Formula & Space group & System & observed & Method & Remark & Result \\
\hline
YMnAu4 & P4/mmm & (110) surface, 10.0 Å film & - & r2SCAN & - & near-Fermi-level density of states (DOS, window half-width ≈ 0.2 eV) 0.471 states/eV per atom; DOS spin polarization near E$_{F}$ -20.95 %; largest single-site spin moment (m$_{max}$) 4.464 Bohr magnetons \\
Au8Sb & I4/mmm & (110) surface, 12.6 Å film & - & MS0 & - & computed bandgap 0.00 eV \\
triclinic Zr$_{4}$N$_{3}$ & P$\bar{1}$ & titanium substituting for zirconium (5-fold site), 1/16 substitution & - & r2SCAN & - & near-Fermi-level density of states (DOS, window half-width ≈ 0.4 eV) 0.372 states/eV per atom \\
rhombohedral BaSrZn$_{2}$ & R3m & neutral zinc vacancy (site 1 of 2), supercell of 28 atoms & - & HSE06 & - & near-Fermi-level density of states (DOS, window half-width ≈ 0.4 eV) 0.833 states/eV per atom \\
TaW2Mo2 & R-3m & (0001) surface, 4.6 Å film & - & PBEsol+DMFT & - & computed bandgap 0.00 eV \\
monoclinic V$_{4}$Mo$_{5}$ & C2/m & (110) face, 14.9 Å thick & - & HSE06 & - & computed bandgap 0.00 eV \\
α-TiCl3 & R-3 & - & - & LDA & - & near-Fermi-level density of states (DOS, window half-width ≈ 0.2 eV) 0.675 states/eV per atom; DOS spin polarization near E$_{F}$ 97.12 %; largest single-site spin moment (m$_{max}$) 0.719 Bohr magnetons \\
trigonal K$_{2}$Pb$_{2}$Ge$_{2}$O$_{7}$ & P$\bar{3}$ & cesium substituting for potassium, 1/6 substitution & - & r2SCAN & - & cell length a 5.822 Å; cell length c 7.983 Å; average distance from the dopant site to its 6 nearest neighbors 3.082 Å; atomic volume change ΔΩ/Ω$_{0}$ 2.167 % \\
rhombohedral TeSe$_{2}$ & R$\bar{3}$m & freestanding sheet, 3-layer stack & - & r2SCAN+D3(BJ) & - & computed bandgap 0.42 eV \\
monoclinic Mg$_{3}$CdSn$_{2}$O$_{8}$ & C2/m & neutral oxygen vacancy (next to 1 Cd, 1 Mg and 2 Sn), 28 atoms per supercell, pure elements as reference & - & PBEsol & - & E$_{form}$ 4.32 eV \\
tetragonal V$_{8}$Ir & I4/mmm & (100) face, 4.4 Å thick & - & r2SCAN+SOC & - & near-Fermi-level density of states (DOS, window half-width ≈ 0.2 eV) 1.744 states/eV per atom \\
tetragonal RbCuCl$_{3}$ & I4/mmm & - & RbCuCl3 (Pbcn): volume = 25.63 Å³/atom (diffraction) & PBEsol & - & mean atomic volume 23.2 A^3/atom \\
monoclinic CaPdAs$_{2}$ & P2$_{1}$/m & neutral calcium vacancy, 32 atoms per supercell, pure elements as reference & - & HSE06 & doubtful: it includes the strain energy of another functional's geometry & E$_{form}$ 3.69 eV \\
monoclinic SrCuInSe$_{3}$ & P2$_{1}$/m & (010) face, 8.1 Å thick & - & PBEsol & - & VBM depth below vacuum 5.00 eV \\
tetragonal TiTa$_{5}$Pt$_{2}$ & P$\bar{4}$m2 & - & - & r2SCAN & - & near-Fermi-level density of states (DOS, window half-width ≈ 0.4 eV) 0.778 states/eV per atom \\
tetragonal SnGe$_{2}$As$_{4}$ & P$\bar{4}$2m & gallium substituting for germanium, 1/8 substitution & - & HSE06 & - & computed width of the largest electronic gap close to E$_{F}$ 0.474 eV; computed occupied-unoccupied gap 0.000 eV \\
rhombohedral PbSnO$_{3}$ & R$\bar{3}$c & indium substituting for tin, 1/6 substitution & undoped PbSnO3 (Fd-3m): band gap = 2.8 eV (powder, UV-vis diffuse reflectance) & DD-RSH-CAM & - & computed width of the largest electronic gap close to E$_{F}$ 2.287 eV; computed occupied-unoccupied gap 0.480 eV; total spin magnetic moment of the cell 1 Bohr magnetons; largest single-site spin moment (m$_{max}$) 0.140 Bohr magnetons \\
WMoS3Se & P2/m & sheet, 1 layer & - & HSE06+D3 & - & computed minimum direct energy gap 2.203 eV; hole effective mass m$_{h}$* harmonically averaged over directions 0.441 m₀ \\
hexagonal Sc$_{3}$ZnGa$_{3}$Ge$_{2}$ & P$\bar{6}$2m & (10$\bar{1}$0) face, 17.6 Å thick & - & PET-OMat-S (machine-learned potential) & - & surface energy per unit area 0.90 J/m² \\
tetragonal TaPt$_{12}$In$_{3}$ & P4/mmm & zinc substituting for indium (site 1 of 2), 1/6 substitution & - & PBEsol & - & substitutional energy 0.31 eV \\
tetragonal SmRu$_{2}$Si$_{2}$ & I4/mmm & (100) face, 4.2 Å thick & - & PBEsol & - & surface energy per unit area 2.18 J/m² \\
monoclinic In$_{5}$N$_{2}$PAs$_{2}$ & Cm & neutral arsenic vacancy (site 2 of 2), supercell of 30 atoms & - & LDA & - & near-Fermi-level density of states (DOS, window half-width ≈ 0.4 eV) 0.222 states/eV per atom \\
cubic Ir$_{2}$ZnAl & Fm$\bar{3}$m & (110) face, 8.5 Å thick & - & HISS+SOC & - & workfunction 4.95 eV \\
hexagonal TaAl & P6$_{3}$/mmc & (10$\bar{1}$0) face, 12.6 Å thick & - & r2SCAN & - & workfunction 4.42 eV \\